{"formula": "ordered Mg0.25Zn0.75O", "sg": "P3m1", "case": "[0001] axis strained uniaxially by +2%", "xc": "PET-MAD-S 1.6 (machine-learned potential)", "strain energy per atom [meV/atom]": 2.105, "uniaxial tensile stress (negative in compression) [GPa]": 2.924}
{"formula": "CSi3", "sg": "Cm", "xc": "DFT (PBEsol)", "density of states within about 0.4 eV of the Fermi energy [states/eV per atom]": 0.230}
{"formula": "MoPb2O5", "sg": "C2/m", "case": "[010] axis strained uniaxially by +1%", "xc": "HSE06@PBE", "computed electronic band gap [eV]": 4.0, "lab value": "unstrained MoPb2O5 (C2/m): band gap = 4.25 eV (single crystal, optical absorption edge)"}
{"formula": "WMoTe4", "case": "sheet, +0.75% uniaxial strain in its plane, at right angles to a shortest lattice vector", "xc": "HSE06@PBE", "computed minimum direct energy gap [eV]": 1.648}